PBE run on SnInNaS4 (#10) finished: V/N = 24.6 Å^3/atom
r²SCAN run on BeIr5Sc2B2 (#127) finished: V/N = 12.7 Å^3/atom
r2SCAN+rVV10 run on LiAlSe2 (lithium aluminum selenide) (#33) finished: V/N = 23.0 Å^3/atom
r²SCAN run on CuMg(CO3)2 (P-1) finished: V/N = 9.3 Å^3/atom
r²SCAN run on RuCo2TcP2 (#31) finished: V/N = 11.6 Å^3/atom
r²SCAN run on YScGe (Pnma), no spin finished: V/N = 23.1 Å^3/atom
r2SCAN+rVV10 run on Fe2Mn5Cd2S10 (#1) finished: V/N = 21.7 Å^3/atom
r²SCAN run on ZnBaBr4 (#114) finished: V/N = 34.2 Å^3/atom
r²SCAN run on PtYb (#221) finished: V/N = 20.4 Å^3/atom; vs experiment: PtYb (Pnma): volume 20.63 Å³/atom (diffraction)
r²SCAN run on IrWSi (#62) finished: V/N = 14.1 Å^3/atom
PBE run on ReTa2B2 (#127) finished: V/N = 12.1 Å^3/atom
r²SCAN run on AlPt2NaO6 (#193) finished: V/N = 13.6 Å^3/atom
r²SCAN run on CdPtEu (#62) finished: V/N = 23.1 Å^3/atom
r2SCAN+rVV10 run on Fe2GeO4 (iron orthogermanate) (#227) finished: V/N = 10.4 Å^3/atom; vs experiment: volume 10.63 Å³/atom (diffraction)
PBE run on Pt2Ta (#139), spin-unpolarized finished: V/N = 16.5 Å^3/atom; vs experiment: Pt2Ta (Cmcm): volume 15.90 Å³/atom (diffraction)
r²SCAN run on W2Ba5O11 (#1) finished: V/N = 18.3 Å^3/atom